{"compound": "trigonal WZrS2Te2", "space_group": "P3m1, no. 156", "system": "under an applied pressure of 4 GPa", "method": "HSE06", "calculated electronic band gap [eV]": 0.00}
{"compound": "tetragonal Cu2RhMg", "space_group": "P4/mmm, no. 123", "method": "PET-OMat-S (machine-learned potential)", "B_0 [GPa]": 122}
{"compound": "monoclinic TaRbSCl4", "space_group": "C2, no. 5", "method": "r2SCAN", "remark": "without LO-TO splitting", "highest phonon wavenumber at q = 0 (without LO–TO splitting) [cm⁻¹]": 500}
{"compound": "rhombohedral Pt3STe4Se", "space_group": "R3, no. 146", "method": "HSE06+D3(BJ)", "volume [Å³ per atom]": 21.3}
{"compound": "tetragonal NiPt2Ti", "space_group": "I-4m2, no. 119", "method": "r2SCAN", "volume [Å³ per atom]": 14.0}
{"compound": "orthorhombic IrV", "method": "PBEsol", "EPC constant λ": 0.228, "electron mean free path at 300 K [nm]": 8.960}
{"compound": "cubic InY3O", "space_group": "Pm-3m, no. 221", "system": "lattice parameters set to Y3AlO values", "method": "HSE06", "average DOS within approximately ±0.2 eV of the Fermi level [states/eV per atom]": 0.391}
{"compound": "YPd2Al3", "space_group": "P6/mmm", "system": "+1.5% biaxial strain in the (10-10) plane", "method": "HISS", "softest optical mode frequency at q = 0 (negative if unstable) [cm⁻¹]": 125.3}
{"compound": "orthorhombic CdZn2Mn6V3", "space_group": "Cmmm, no. 65", "method": "SevenNet-0 (machine-learned potential)", "remark": "doubtful: it relaxed to a cell whose proportions differ from the given one's by over 8%", "E_form [eV/atom]": 0.03}
{"compound": "orthorhombic BiLi2K", "space_group": "Pmmn, no. 59", "method": "HSE06", "effective mass of electrons [m₀]": 0.15}
{"compound": "Mg2ZnCdIn2", "space_group": "P-4m2", "method": "PBEsol", "average DOS within approximately ±0.4 eV of the Fermi level [states/eV per atom]": 0.347, "highest phonon frequency at q = 0 for the cell used in the calculation [cm⁻¹]": 216.7}
{"compound": "rhombohedral Ga2In3P4Sb", "space_group": "R3m, no. 160", "system": "(0001) in-plane biaxial strain of +1.6%, no out-of-plane cell relaxation", "method": "HSE06", "E_strain [meV per atom]": 6.045, "mean in-plane stress (negative in compression) [GPa]": 2.316}
{"compound": "monoclinic VCa2AsO7", "space_group": "Cm, no. 8", "method": "r2SCAN+D3(BJ)", "volume [Å³ per atom]": 14.4}
{"compound": "CuAu-ordered GaAlAs2", "space_group": "P-4m2", "method": "GFN1-xTB (tight binding)", "volume [Å³ per atom]": 22.8}
{"compound": "rhombohedral MgGeN2", "space_group": "R-3m, no. 166", "method": "LDA", "effective mass of electrons [m₀]": 0.39}
{"compound": "tetragonal FeTi4S4", "space_group": "I4/m, no. 87", "method": "PBEsol", "magnetic moment [μB per atom]": 0.22}
{"compound": "tetragonal In3P2As", "space_group": "I-4m2, no. 119", "method": "SCAN+rVV10", "effective mass of electrons [m₀]": 0.04}
{"compound": "Mo2Ru2CoIrSi6", "space_group": "Fmm2", "method": "PET-OMat-S (machine-learned potential)", "v_t (polycrystal) [km s⁻¹]": 2.930, "elastic-constant Debye temperature T_D [K]": 394.9}
{"compound": "Ti4C2GeAl", "space_group": "P-6m2", "method": "SevenNet-l3i5 (machine-learned potential)", "remark": "without LO-TO splitting", "highest phonon wavenumber at q = 0 (without LO–TO splitting) [cm⁻¹]": 564}
{"compound": "Ta2Cr3Mn", "space_group": "R-3m", "system": "on the lattice of Ta2V3Mn", "method": "HSEsol", "average DOS within approximately ±0.2 eV of the Fermi level [states/eV per atom]": 0.923}
{"compound": "tetragonal ScY2MgAs", "space_group": "P4/mmm, no. 123", "method": "HSE06", "volume [Å³ per atom]": 29.9}
{"compound": "orthorhombic Al6Ga3ZrHf2", "space_group": "Fmmm, no. 69", "method": "PBEsol", "v_L (polycrystal) [km s⁻¹]": 5.864, "v_t (polycrystal) [km s⁻¹]": 3.622, "elastic-constant Debye temperature T_D [K]": 462.9}
{"compound": "rhombohedral SnLa2MgO6", "space_group": "R-3, no. 148", "system": "ε_[0001] = +1.6%, uniaxial", "method": "HSE06", "calculated electronic band gap [eV]": 5.98}
{"compound": "orthorhombic Ir3Cu", "space_group": "Cmmm, no. 65", "method": "LDA", "volume [Å³ per atom]": 13.3}
{"compound": "orthorhombic Cd4Se3Te", "space_group": "Pmmm, no. 47", "method": "PET-MAD-S 1.6 (machine-learned potential)", "E_form [eV/atom]": -0.58}
{"compound": "triclinic ReLi2Br2Cl4", "space_group": "P-1, no. 2", "method": "r2SCAN+rVV10", "remark": "not the ground state", "Br–neighbour distance averaged over the 3 closest atoms [angstrom]": 2.629}
{"compound": "tetragonal InAlAu4Sc6", "space_group": "I4/mmm, no. 139", "method": "PBEsol", "B_0 [GPa]": 100}
{"compound": "tetragonal GaAl2CuLa", "space_group": "I4mm, no. 107", "system": "under biaxial strain of -3% in the (001) plane", "method": "HSE06", "average DOS within approximately ±0.2 eV of the Fermi level [states/eV per atom]": 0.183, "E_strain [meV per atom]": 12.95, "mean in-plane stress (negative in compression) [GPa]": -3.788}
{"compound": "hexagonal ZnSrSi", "space_group": "P6_3/mmc, no. 194", "system": "lattice parameters set to BaZnSi values", "method": "PBEsol", "room-temperature resistivity [micro-ohm cm]": 71.6}
{"compound": "h-BN", "method": "rVV10", "volume [Å³ per atom]": 9.1, "expt.": "volume = 9.04 Å³/atom (diffraction)"}
{"compound": "tetragonal PbCdBe2Se4", "space_group": "I-4, no. 82", "method": "PBEsol", "elastic stiffness constant C44 [GPa]": 16.44}
{"compound": "monoclinic H2SO4", "space_group": "C2/c, no. 15", "system": "under an applied pressure of 1.5 GPa", "method": "r2SCAN+D3(BJ)", "b [angstrom]": 4.421, "theoretical density [g/cm^3]": 2.373, "average nearest-neighbour interatomic distance [angstrom]": 1.183, "first-shell O bond distance (max.) [angstrom]": 1.429, "expt.": "H2SO4 (C2/c): a = 8.181, b = 4.696, c = 8.563 Å (113 K, diffraction, on the paper's own axes)"}